{"compound": "Mg4SSe3", "space_group": "Amm2", "system": "+3.6% biaxial strain in the (001) plane", "method": "PET-OMAD-S (machine-learned potential)", "volume [Å³/atom]": 25.6}
{"compound": "Sn3Si2", "space_group": "Imma", "method": "AM05", "volume [Å³/atom]": 28.8}
{"compound": "VTi3S6", "space_group": "R-3, No. 148", "method": "PBEsol+SOC", "net moment [μB/atom]": 0.18}
{"compound": "Mn3Pt", "space_group": "P-4m2", "system": "+0.8% uniaxial strain along [100]", "method": "SevenNet-0 (machine-learned potential)", "remark": "doubtful", "volume [Å³/atom]": 12.8, "measured": "unstrained Mn3Pt (Pm-3m): volume 14.08 Å³/atom (diffraction)"}
{"compound": "MnCN2", "space_group": "P63/mmc, No. 194", "method": "HSE06", "remark": "not the ground state", "mean electron mass [m_e]": 0.75}
{"compound": "Hf2Zr2CN3", "space_group": "P3m1", "system": "at 3 GPa", "method": "r²SCAN+rVV10", "density of states within about 0.2 eV of the Fermi level [states/eV per atom]": 0.243}
{"compound": "Ag8Si", "space_group": "I4/mmm", "method": "r2SCAN", "volume [Å³/atom]": 17.0}
{"compound": "La4Ge2SSe", "space_group": "Cmmm, No. 65", "system": "external pressure of 2 GPa", "method": "r2SCAN", "volume [Å³/atom]": 28.1}
{"compound": "MnZrGe", "space_group": "I4/mmm, No. 139", "method": "PBEsol", "net moment [μB/atom]": 0.56}
{"compound": "Ni6Pt5PdFe2Mn2", "space_group": "Fmm2, No. 42", "method": "r2SCAN", "density of states within about 0.4 eV of the Fermi level [states/eV per atom]": 0.519, "spin polarisation near the Fermi level [%]": -32.29, "largest spin moment on one atom [μB]": 3.965}
{"compound": "ordered Ta0.5Nb0.5W3", "space_group": "P4/mmm, No. 123", "system": "biaxial ε∥ = +3%, (001) plane", "method": "LDA", "remark": "doubtful: the k-mesh, or the interpolation on it, may be too coarse", "density of states within about 0.2 eV of the Fermi level [states/eV per atom]": 0.398}
{"compound": "ordered PtS1.6Se0.4", "space_group": "P-3m1, No. 164", "system": "external pressure of 2 GPa", "method": "r²SCAN+D3(BJ)", "volume [Å³/atom]": 17.9}